Calculated properties

When Sb<sub>As</sub> in In<sub>6</sub>N<sub>2</sub>P<sub>3</sub>As (space group Cm, monoclinic) (1/4 substitution) is calculated with HSE06 (remark: doubtful: it includes the strain energy of another functional's geometry), the substitution energy is 0.54 eV.
We ran r2SCAN+rVV10 on Ti3Rh2NiGaAl2 (space group Amm2) and found that its electronic density of states near the Fermi level (within about 0.4 eV) is 0.467 states/eV per atom.
When Cs<sub>2</sub>VF<sub>2</sub>Br<sub>4</sub> (space group I4/mmm, tetragonal) is calculated with LDA+U, the largest on-site spin moment is 1.026 μ_B.
We ran Stillinger-Weber (force field) on Cd<sub>3</sub>Zn<sub>2</sub>TeSe<sub>4</sub> (space group Cm, monoclinic) and found that its Hill-averaged shear modulus G<sub>H</sub> is 27.27 GPa, its modulus of elasticity (Hill average) is 70.54 GPa, its highest zone-center phonon frequency of the computed cell is 314.0 1/cm, its excess enthalpy over a mechanical mixture of Cm Cd<sub>3</sub>Zn<sub>2</sub>Se<sub>5</sub> and Cm Cd<sub>3</sub>Zn<sub>2</sub>Te<sub>5</sub> is 23.24 meV atom⁻¹, its ν<sub>VRH</sub> is 0.293 and its longitudinal acoustic velocity (polycrystalline average) is 4.052 km s⁻¹.
When Pb<sub>Sn</sub> (site 1 of 2) in MoPd<sub>12</sub>Sn<sub>3</sub> (space group P4/mmm, tetragonal) (1/6 substitution) is calculated with r2SCAN, the substitution energy is 0.77 eV.
When the LaRuSbO<sub>6</sub>(11-20) surface (space group P312, trigonal) (7.9 Å thick layer) is calculated with r2SCAN, the calculated band-gap energy is 0.44 eV.
We ran r2SCAN on V<sub>Au</sub><sup>0</sup> (next to 2 Ag and 6 In) in Au<sub>2</sub>AgIn<sub>2</sub> (space group Pmmn, orthorhombic) (periodic cell with 30 atoms) and found that its electronic density of states near the Fermi level (within about 0.4 eV) is 0.333 states/eV per atom.
We ran HSE06 on Ga<sub>Sn</sub> (site 1 of 2) in AuAg<sub>12</sub>Sn<sub>3</sub> (space group Amm2, orthorhombic) (1/6 substitution) and found that its electronic density of states near the Fermi level (within about 0.4 eV) is 0.256 states/eV per atom.
We ran PBEsol+U+SOC on I<sub>i</sub><sup>0</sup> in SrFeO<sub>6</sub>I (space group P312, trigonal) (periodic cell with 27 atoms) (remark: not the ground state) and found that its total magnetic moment per cell is 13.99 μ_B, its largest on-site spin moment is 4.238 μ_B and its magnitude of the largest atomic orbital magnetic moment is 0.072 μ_B.
We ran HSE06 on CaMgF<sub>4</sub> (space group P4/mmm, tetragonal) and found that its CBM effective mass is 0.54 mₑ.
We ran HSEsol on a neutral Si vacancy in Lu2Si2O7 (space group P41212) (44-atom cell) and found that its calculated largest energy gap near the Fermi level is 2.998 eV, its calculated E<sub>LUMO</sub> − E<sub>HOMO</sub> is 2.998 eV, its total magnetic moment per cell is 2 μ_B and its largest on-site spin moment is 0.701 μ_B. Experimentally, undoped Lu2Si2O7 (C2/m) has an optical gap of 7.15 eV (10 K, exciton peak in synchrotron VUV luminescence excitation).
When Al<sub>Zn</sub> in ordered Cd<sub>0.5</sub>Zn<sub>0.5</sub>O (space group I-42d, tetragonal) (1/8 substitution) is calculated with MACE-MPA-0 (machine-learned potential), the substitution energy is -3.85 eV.